Computed values

At the PBEsol level, ZrMo$_{2}$SiC$_{4}$ (P3m1) shows a softest optical mode frequency at q = 0 (negative if unstable) of 83.31 cm^-1.
According to PBEsol, CaHfN$_{2}$ (calcium hafnium nitride) (I$\bar{4}$2d) has a softest optical mode frequency at q = 0 (negative if unstable) of 167.1 cm^-1, an ε$_{∞}$ (isotropic average) of 5.923 and a long-wavelength index of refraction (isotropic average) of 2.434.
According to HSE06, intermetallic SrLaFe (Cmcm) (remark: doubtful: it relaxed to a cell whose proportions differ from the given one's by over 8%) has a formation energy of 0.15 eV/atom.
According to MACE-MPA-0 (machine-learned potential), Ba3Ga2O6 (I4/mmm) has a softest optical mode frequency at q = 0 (negative if unstable) of 63.24 cm^-1.
At the HSEsol level, intermetallic Mg$_{3}$Ca (Fm$\bar{3}$m) shows a computed band gap of 0.00 eV.
At the HSE06 level, La2PdCuAl4 (Amm2) shows an electronic DOS in a window of about ±0.2 eV centered on the Fermi energy of 0.311 states/eV per atom.
According to r2SCAN+D3(BJ), selenium (C2/m) (under 4 GPa pressure) has a mean atomic volume of 23.7 Å^3/atom. Experimentally, Se (P21/c) at ambient pressure has a volume of 30.13 Å³/atom (diffraction).
At the PBEsol level, BeCuSn$_{2}$As$_{4}$ (beryllium copper tin arsenide) (I$\bar{4}$2m) shows a bulk elastic modulus of 68 GPa.
According to rVV10, HfTaSe$_{2}$Te$_{2}$ (P$\bar{3}$m1) has a formation energy of -0.76 eV/atom.
At the WC level, ZrRuTe (F-43m) shows a formation energy of -0.68 eV/atom.
At the PBEsol level, MgZnSeS (I4$_{1}$md) shows a formation energy of -0.91 eV/atom.
At the rVV10 level, ZrSeTe (C2/m) (uniaxially strained by +0.8% along [100]) shows a softest optical mode frequency at q = 0 (negative if unstable) of 62.03 cm^-1.
At the PET-OMAD-S (machine-learned potential) level, CuInSe2 (P-4m2) shows a Hill-averaged shear modulus G$_{H}$ of 20.51 GPa, a polycrystalline Young's modulus (Hill) of 55.28 GPa, a total-energy difference E − E_I$\bar{4}$2d of 0.9 meV/atom, a ν (Hill average) of 0.347, a polycrystalline longitudinal sound velocity of 3.890 km/s and a transverse sound velocity v$_{t}$ of the polycrystalline aggregate of 1.882 km/s. Experiment gives CuInSe2 (I-42d) a shear modulus of 21.81 GPa (polycrystal, 295 K, from pulse-echo speeds of sound) and a Poisson's ratio of 0.35 (polycrystal, 295 K, from pulse-echo speeds of sound). Experiment gives CuInSe2 (chalcopyrite, I-42d) a Young's modulus of 68.8 GPa (ultrasound). Experiment gives CuInSe2 (diamond-like, I-42d) a longitudinal speed of sound of 3.77 km/s (literature experiment) and a transverse speed of sound of 2.1 km/s (literature experiment).
According to PBEsol, LaRu$_{3}$B$_{2}$ (lanthanum ruthenium boride) (P6/mmm) has a formation energy of -0.42 eV/atom.
At the MS-PBEl level, intermetallic MgNbPt$_{2}$ (Cmmm) shows a computed band gap of 0.00 eV.
At the PET-OMAD-S (machine-learned potential) level, NbSi$_{5}$Mo$_{2}$Ru$_{4}$ (I4/mmm) (remark: without LO-TO splitting) shows a highest optical phonon frequency at Γ of 407 cm^-1.